CdAs2O6 (P-31m), (11-20) surface, 9.8 Å film by SevenNet-l3i5+D3(BJ) (machine-learned potential) → surface energy 1.2 J/m²
Co2PtNi3Si6 (Pm) by DFT (r2SCAN) → density of states within about 0.4 eV of the Fermi level 0.259 states/eV per atom
Ge3Sn(110) surface (C2/m), H-terminated 8.0 Å slab by DFT (r2SCAN) → electron affinity 3.5 eV
Al2B2P3N (P3m1) by DFT (PBE) → formation energy -0.4 eV per atom
Ag2Mg4Ga2Se3S5 (P1) by PET-MAD-S 1.6 (machine-learned potential) → formation energy -1.1 eV per atom
TiNbRu4Al2 (P4/mmm), neutral vacancy on the niobium sublattice (V_{Nb}), 32 atoms per supercell by DFT (r2SCAN) → density of states within about 0.4 eV of the Fermi level 0.672 states/eV per atom
O3-LiMoO2(11-20) surface, 6.9 Å slab by DFT (PBEsol) → mean distance to the nearest neighbour 2.010 Å, distance between the film's outermost nuclei 5.641 Å, shortest distance between two atoms 1.960 Å
Ti2Co2NiSi4(11-20) surface (P3m1), 7.5 Å slab by DFT (PBEsol) → density of states within about 0.2 eV of the Fermi level 0.720 states/eV per atom
rutile tungsten dioxide(100) surface, 10.0 Å slab by DFT (r2SCAN) → theoretical band gap 0.0 eV
Si5C3Ge2 (I-4m2), carbon-site nitrogen (N_{C}) (site 1 of 2), 6.67% N doping by DFT (PBEsol) → density of states within about 0.4 eV of the Fermi level 0.221 states/eV per atom
ZrTiS3Se (P3m1), sulfur-site phosphorus (P_{S}) (site 3 of 3), sublattice concentration 1/12 by PBE+D3(BJ) → theoretical gap between filled and empty levels 0.000 eV
Cd3HgS2Se2(010) surface (Cm), 8.6 Å slab by PBE+D3 → theoretical smallest direct gap 1.383 eV
MnFe3 (P-6m2) by PW91 → density of states within about 0.2 eV of the Fermi level 1.227 states/eV per atom, mean Fermi velocity 3.252 10⁵ m/s
BeZnO2 (I-42d), (110) surface, 7.5 Å film by HSE06@PBE → theoretical smallest direct gap 4.712 eV
Bi3SbS2Te2Se2 (Cm) by rev-vdW-DF2 → energy of mixing from Bi3SbS2Te4 and Bi3SbS2Se4 in the Cm structure -10.94 meV/atom
β-germanium(IV) nitride(0001) surface, 7.7 Å slab by DFT (PBEsol) → ionization potential 6.0 eV
CaCo2As2, thin film exposing the (101) face, thickness: approx. 11 Å, indexing: ordered cell, substitution: P for outermost As by rVV10 → density of states within about 0.2 eV of the Fermi level 0.647 states/eV per atom, spin polarisation near the Fermi level 9.07 %, largest spin moment on one atom 0.286 μB
LiBiO3 (R-3c) by AM05 → volume 13 Å³ per atom
In2SeS (P-3m1), 2D sheet, 2 layers thick by PBEsol+D3 → electron affinity 4.5 eV
InBAs2 (P3m1) by DFT (PBE) → density of states within about 0.2 eV of the Fermi level 0.170 states/eV per atom, mean Fermi velocity 4.154 10⁵ m/s
SnS2, sheet by DFT (PBE) → theoretical band gap 1.6 eV
CdZnCl4 (P2/m), 2D sheet, 3 layers thick by PBE+D3(BJ) → cleavage energy 0.2 J/m²
ZrGaH3 (C2/c), hydrogen-site nitrogen (N_{H}) (next to 2 Ga, 2 H and 1 Zr), sublattice concentration 1/18 by DFT (PBE) → density of states within about 0.4 eV of the Fermi level 0.231 states/eV per atom
Ga3Al3As3Bi2Sb(010) surface (Cm), 19.2 Å slab by LAK → electron affinity 3.7 eV
α-cristobalite silicon dioxide (P43212) by Vashishta (force field) → volume 14 Å³ per atom [experimental value: volume 14.11 Å³/atom (10 K, diffraction)]
Rb3Cr2Cl9 (P63/mmc), W substituting for Cr, 1 in 4 by DFT (r2SCAN) (remark: doubtful) → substitution energy 2.5 eV
BAs (boron arsenide) (P3m1), 2D sheet, 4 layers thick by HSE06@PBE (remark: doubtful) → ionization potential 5.1 eV
PbF2, (001) film, about 8 Å thick, with Cd for the outermost Pb by DFT (PBEsol) → mean distance to the nearest neighbour 2.272 Å, height between the outermost atoms 5.747 Å, distance from a replaced site to the nearest atom of the rest of the film 2.151 Å
Li2TaNbO6 (R3), niobium-site tungsten (W_{Nb}), sublattice concentration 1/4 by DFT (PBEsol) → net spin moment of the cell 0.998 μB
HfTa2Nb2C5(010) surface (Cm), 4.5 Å slab by DFT (PBEsol) → work function 3.3 eV
CoNiSi4 (P4/mmm) by DFT (PBE) → density of states within about 0.4 eV of the Fermi level 0.192 states/eV per atom
HfTiGe2Te8 (Cm), 2D sheet, 2 layers thick by hybrid DFT (HSE06) → ionization potential 5.0 eV